super-Cmcm indium monoantimonide, +2.4% uniaxial strain along [100], other dimensions held; PBEsol (remark: without LO-TO splitting); highest Γ-point phonon frequency 134 1/cm [expt.: unstrained InSb (zincblende, F-43m): highest zone-centre phonon 179.6 cm⁻¹ (300 K, polarized micro-Raman)]
ZnN6 (C2); PBEsol; elastic Debye temperature θ_D 236.8 K
Mg2Cd3SSe4 (R3m), -0.75% biaxial strain in the (0001) plane; PET-MAD-S 1.6 (machine-learned potential); strain energy E_s 0.846 meV per atom; half-trace of the in-plane stress tensor (compression negative) -0.671 GPa
Mg3Au2Cu (Cmmm); WC; N(E) within ~0.2 eV of E_F 0.285 states/eV per atom
Na2AlGaSe4 (I-4); MS2 (remark: doubtful: it includes the strain energy of another functional's geometry); enthalpy of formation -1.02 eV/atom
Rb2PbSe2O8 (R-3m); r²SCAN-L; theoretical E_gap 3.70 eV
Al3InS6 (Cm), +2% biaxial strain in the (001) plane; PBEsol; cell volume per atom 25.9 Å³ per atom
Cs2SrPb2Se2S2 (C2/m); r2SCAN (remark: doubtful: two programs disagree under PBEsol); unit-cell parameter a 18.85 Å
SrMgMnPt2 (I-4m2); r2SCAN (remark: not the ground state); total magnetic moment per atom 0.90 μ_B/atom
Li2TlAsTe4 (I-42m); LDA (remark: doubtful: it relaxed to a cell whose proportions differ from the given one's by over 8%; without LO-TO splitting); highest Γ-point phonon frequency 361 1/cm
W (Cccm); r2SCAN; N(E) within ~0.2 eV of E_F 0.915 states/eV per atom
Pt4Mg3In5 (P-43m); MS-PBEl (remark: doubtful); N(E) within ~0.4 eV of E_F 0.427 states/eV per atom; energy of mixing ΔE_mix (reference states: PtIn2 and PtMg2, both in space group Fm-3m) -37.87 meV per atom
half-Heusler TiIrAs; PBEsol; wavenumber of the lowest-lying optical phonon at the Brillouin zone centre (negative if imaginary) 205.1 1/cm; signed birefringence (n_ε − n_ω) 0.000
CsF2 (I4/mmm); r²SCAN+SOC; cell volume per atom 21.1 Å³ per atom
Ag2GeS2Te (Imm2); PBEsol; enthalpy of formation -0.16 eV/atom
TiV2S4Se2 (P-3m1); r²SCAN+rVV10; total magnetic moment per atom 0.23 μ_B/atom
YScIn2N4 (C2/m), +1.2% biaxial strain in the (001) plane; r²SCAN+rVV10; theoretical minimum direct band gap 2.280 eV
MnRe2FeB4 (Pm); PBEsol; cell volume per atom 8.9 Å³ per atom
Sr2CaSnTe2Se2 (P2/m), +3.6% shear strain between [001] and [010]; r2SCAN; wavenumber of the lowest-lying optical phonon at the Brillouin zone centre (negative if imaginary) -45.07 1/cm; mean high-frequency relative permittivity 6.899; direction-averaged n(0) 2.627
Ag2ZnSiS3Se (Cm); MACE-MPA-0 (machine-learned potential); bulk modulus B 55 GPa
RbGeSbBr6 (P312); PBEsol; VRH shear modulus G 3.91 GPa; E_VRH 10.51 GPa; elastic modulus C11 22.71 GPa; elastic modulus C12 14.08 GPa; elastic modulus C13 8.84 GPa
InGaS2Se (Cm), +2.25% biaxial strain in the (001) plane; r2SCAN; theoretical minimum direct band gap 0.909 eV
Sc2InAlN4 (R-3m), +1.5% biaxial strain in the (0001) plane; r2SCAN (remark: without LO-TO splitting); highest Γ-point phonon frequency 673 1/cm
NaLiMgS2 (P3m1); PET-OMat-S (machine-learned potential); VRH shear modulus G 20.09 GPa; E_VRH 50.87 GPa; elastic modulus C11 76.33 GPa; elastic modulus C12 29.63 GPa; elastic modulus C13 18.46 GPa; elastic modulus C33 50.64 GPa
ZnAu2Al (P4/mmm); PBEsol; enthalpy of formation -0.29 eV/atom
Sr2BiSb2 (Immm); MACE-MPA-0 (machine-learned potential) (remark: without LO-TO splitting); highest Γ-point phonon frequency 119 1/cm
Mg4Pd3In (P4/mmm), on the lattice of Mg4Ag3In; HSE06; theoretical E_gap 0.00 eV
Li3BiS4 (I-42m); HSE06; effective mass of electrons 0.76 m₀
AgIn (P4/nmm); MACE-MPA-0 (machine-learned potential) (remark: doubtful: it relaxed to a cell whose proportions differ from the given one's by over 8%); cell volume per atom 21.7 Å³ per atom
SnGeSi6 (P-42m), -2.4% biaxial strain in the (001) plane; PET-OMAD-S (machine-learned potential) (remark: without LO-TO splitting); highest Γ-point phonon frequency 478 1/cm
LaNiCuSi (P-6m2); rev-vdW-DF2; N(E) within ~0.2 eV of E_F 0.718 states/eV per atom
C2F6S (P21/m), at 3 GPa; HSE06+D3(BJ); theoretical E_gap 6.84 eV